Simulation summary

formula, symmetry, system, functional, remark, calculated E_gap [eV], observed
rhombohedral Cd₄MgTe₅, "R3m, rhombohedral", -, HSE06 hybrid DFT, -, 1.75, -
MgAl2F8, C2/m, -, DD-RSH-CAM, -, 14.64, -
tetragonal CaInN, "P4/nmm, tetragonal", on the lattice of SrInN, HSE06 hybrid DFT, -, 0.00, -
rhombohedral CsIrSe₂, "R3m, rhombohedral", -, M11, -, 6.40, -
rhombohedral Ga₂Al₂BP₅, "R3m, rhombohedral", +1% biaxial strain in the (10-10) plane, HSEsol, -, 1.54, -
orthorhombic LiSiNO, "Pmmn, orthorhombic", on the lattice of LiTiNO, HSE06 hybrid DFT, -, 4.24, -
cubic TiTaMnNi, "F4̄3m, cubic", +1% biaxial strain in the (001) plane, GW (G0W0@PBE), -, 0.00, -
monoclinic tellurium disulfide (TeS₂), "C2, monoclinic", "+3.6% biaxial strain in the (100) plane, other dimensions held", evGW0@PBEsol, -, 1.71, -
tetragonal Mg₄CuGa, "I422, tetragonal", -3% biaxial strain in the (100) plane, DFT (PBEsol), -, 0.00, -
BaYNO, P4/mmm, -, AM05, doubtful: the gap is so narrow that the bands may be crossed or inverted, 0.03, -
orthorhombic Sr₂AgHg, "Amm2, orthorhombic", -, WC, -, 0.00, -
KLiZn3O4, Cm, -, DD-RSH-CAM, -, 5.12, -
trigonal Si₂CGe, "P3m1, trigonal", +1.6% biaxial strain in the (0001) plane, HSE06 hybrid DFT, -, 0.00, -
Fr4ZnAs2, R-3m, -, HSE06 hybrid DFT, -, 0.75, -
tetragonal CuAu₂AsS₄, "I4̄2m, tetragonal", -, r2SCAN meta-GGA, -, 0.00, -
rhombohedral rubidium iodate (RbIO₃), "R3m, rhombohedral", -, DD-RSH-CAM, -, 5.71, optical gap 4.0 eV (at an unstated temperature)
PdTl2Br6, Fm-3m, -, r2SCAN meta-GGA, -, 0.59, -
AuZn4, I4/mmm, -, HSE06 hybrid DFT, -, 0.00, -
LiInTe2, P-3m1, +0.75% uniaxial strain along [11-20], GW (G0W0@HSE06), -, 0.94, "unstrained LiInTe2 (tetragonal, I-42d): band gap 1.5 eV (direct)"
monoclinic magnesium tantalate (MgTa₂O₆), "C2/m, monoclinic", -, DFT-LDA, -, 4.44, "MgTa2O6 (P42/mnm): optical gap 4.28 eV (at an unstated temperature, from the absorption edge in transmission, on a single crystal)"
A15 niobium-germanium, -, +1.5% uniaxial strain along [110], r2SCAN+SOC, -, 0.00, "unstrained Nb3Ge (A15, Pm-3n): band gap 0 eV (a metal, no gap)"
orthorhombic zirconium germanate (ZrGeO₄), "Cmmm, orthorhombic", -0.8% biaxial strain in the (010) plane, DD-r2SCANH, -, 3.97, -
tetragonal SrGaTlS₄, "P4/nbm, tetragonal", -, DFT-LDA, -, 1.40, -
trigonal BaCaZn₂Cd₂, "P3̄m1, trigonal", -, HSE06 hybrid DFT, -, 0.00, -
GaAlPSb, Pmc21, -, r2SCAN meta-GGA, -, 0.59, -
rhombohedral La₆MoO₁₂, "R3̄, rhombohedral", at 8 GPa, HSEsol, -, 3.62, -
tetragonal LaTiAu₂Ga, "I4̄m2, tetragonal", -, HISS, -, 0.00, -
cubic OsGa, "Pm3̄m, cubic", on the lattice of FeGa, HSE06 hybrid DFT, -, 0.00, -
tetragonal MoRu₂, "I4/mmm, tetragonal", -, HISS+SOC, -, 0.00, -
orthorhombic CsSnH, "Ama2, orthorhombic", +0.75% shear strain between [010] and [100], GW (G0W0@r2SCAN), -, 1.47, -
LuAlSi2, P-3m1, -, DFT (PBEsol), -, 0.00, -
tetragonal NiPt₂Zn, "P4/mmm, tetragonal", on the lattice of NiCu2Zn, WC, -, 0.00, -